Task: estimate the TASK result for Ba₂CdO₃ [C2/c] (in the Ba₂ZnO₃ lattice).
Answer: calculated band gap 3.60 eV

Task: estimate the r²SCAN+SOC result for BaPdCuGa [R3m].
Answer: density of states within about 0.2 eV of the Fermi level 0.585 states/eV per atom and mean Fermi velocity 5.260 10⁵ m/s

Q: What does PET-OMat-S (machine-learned potential) give for As₂Na₂Th [P-3m1]?
A: The elastic constant C44 is 26.19 GPa, the Poisson's ratio (Hill average) is 0.236, the longitudinal speed of sound in a polycrystal is 3.825 km/s, the transverse speed of sound in a polycrystal is 2.247 km/s and the elastic Debye temperature is 247.9 K.

Task: estimate the HSE03 result for ScCo2Zr [Fm-3m].
Answer: net moment 0.30 μB/atom

Q: What does r2SCAN meta-GGA give for BiNbO₆Pb₂ [P4/mmm]?
A: The energy of formation is -1.62 eV/atom.

Q: What does r2SCAN meta-GGA give for InPt₂SrTi [I-4m2] (in the SrTiPt₂Al lattice) (remark: without LO-TO splitting)?
A: The top optical phonon is 237 cm-1.

Measurements on Zr (Im-3m) find a volume of 23.72 Å³/atom (diffraction).
Task: estimate the DFT-LDA result for omega-Zr [P6/mmm].
Answer: volume 21.6 Å³/atom

Q: What does GGA-PBEsol give for SnGe3C2 [Cm] (at 8 GPa)?
A: The lowest optical phonon at the zone centre (negative if imaginary) is 68.78 cm⁻¹.

Task: estimate the optB88-vdW result for ordered Sr₀.₅Ca₀.₅Y₂Ag₂Au [Imm2].
Answer: density of states within about 0.4 eV of the Fermi level 0.696 states/eV per atom

Q: What does MACE-MPA-0 (machine-learned potential) give for Al₂Cu₄ScZn [P4/mmm]?
A: The volume is 14.2 Å³/atom.

Q: What does r²SCAN+D3(BJ) give for P₂S₃ (diphosphorus trisulfide) [Pnma] (remark: without LO-TO splitting)?
A: The top optical phonon is 530 cm-1.

Task: estimate the r2SCAN meta-GGA result for RbAcS2 [P63/mmc].
Answer: hole mass (harmonic mean over directions) 2.369 m_e

Task: estimate the EAM (force field) result for ordered AlW₀.₅Mo₀.₅ [Fm-3m] (remark: without LO-TO splitting).
Answer: top optical phonon 252 cm-1

Q: What does PET-OMat-S (machine-learned potential) give for Ta4NiIr7 [C2/m] (+1% biaxial strain in the (001) plane)?
A: The lowest optical phonon at the zone centre (negative if imaginary) is 58.49 cm⁻¹.

Q: What does PET-OMAD-S (machine-learned potential) give for Cu₄MoRh [F-43m]?
A: The lowest optical phonon at the zone centre (negative if imaginary) is 85.33 cm⁻¹.

Q: What does r2SCAN meta-GGA give for ordered PbS₀.₅Se₀.₅ [C2/m]?
A: The mean distance from Pb to its 6 nearest neighbours is 3.039 Å.

Task: estimate the PBEsol+D3 result for AsCuSSi [R3m] (remark: doubtful: it includes the strain energy of another functional's geometry).
Answer: energy of formation -0.33 eV/atom

Q: What does GGA-PBEsol give for Ca5Se4Te [I4/m] (-2% biaxial strain in the (001) plane)?
A: The static permittivity is 12.2.

Q: What does GGA-PBEsol give for Ag₈Pt [I4/mmm]?
A: The elastic constant C33 is 163.0 GPa, the elastic constant C44 is 62.65 GPa, the Poisson's ratio (Hill average) is 0.359, the longitudinal speed of sound in a polycrystal is 3.977 km/s, the transverse speed of sound in a polycrystal is 1.866 km/s and the elastic Debye temperature is 246.2 K.

Task: estimate the PBEsol+D3(BJ) result for BrCa₂H₂I [P4mm] (remark: doubtful: it relaxed to a cell whose proportions differ from the given one's by over 8%).
Answer: bulk modulus 41 GPa

Task: estimate the GGA-PBEsol result for Li4BaP2 [R-3m].
Answer: energy of formation -0.83 eV/atom

Q: What does PET-MAD-S 1.6 (machine-learned potential) give for TlPF₆ (thallium hexafluorophosphate) [R-3]?
A: The lowest optical phonon at the zone centre (negative if imaginary) is 54.13 cm⁻¹.

Task: estimate the MACE-MPA-0 (machine-learned potential) result for ordered PbS₀.₂₅Se₀.₂₅Te₀.₅ [R3m] (remark: without LO-TO splitting).
Answer: top optical phonon 211 cm-1

Task: estimate the HSE06 hybrid DFT result for InGa6As5Sb2 [Imm2].
Answer: calculated band gap 0.53 eV

Q: What does r²SCAN+D3(BJ)-ATM give for Mg₆SSe₂Te₃ [Pm] ((100)-plane biaxial strain: +2.4%, cell clamped out of plane)?
A: The calculated band gap is 2.48 eV.

As measured, TiS3 (P21/m) has a band gap of 1.3 eV.
Q: What does rVV10 give for TiS₃ (titanium trisulfide) [Cmcm]?
A: The calculated smallest direct gap is 0.247 eV.

Task: estimate the HSE06 hybrid DFT result for La₂O₉SiTi₂ [C2/m].
Answer: energy of formation -3.39 eV/atom

Q: What does DFT-LDA give for Si₂Sn [I4₁/amd]?
A: The volume is 24.1 Å³/atom.

Q: What does r2SCAN meta-GGA give for Ni₃SbSn₂ [P6/mmm]?
A: The energy of formation is -0.13 eV/atom.

Q: What does vdW-DF-cx give for AuSbSr [P-6m2] (remark: doubtful: it includes the strain energy of another functional's geometry)?
A: The energy of formation is -0.88 eV/atom.

In the lab, unstrained SiO2 (P42/mnm) shows a highest zone-centre phonon of 966.2 cm⁻¹ (Raman).
Q: What does MACE-MPA-0 (machine-learned potential) give for β-cristobalite silica [I-42d] (+1.5% equibiaxial strain in (110)) (remark: without LO-TO splitting)?
A: The top optical phonon is 1099 cm-1.

Q: What does CAM-B3LYP give for MgPb3Ga4O10 [P1]?
A: The calculated band gap is 6.93 eV.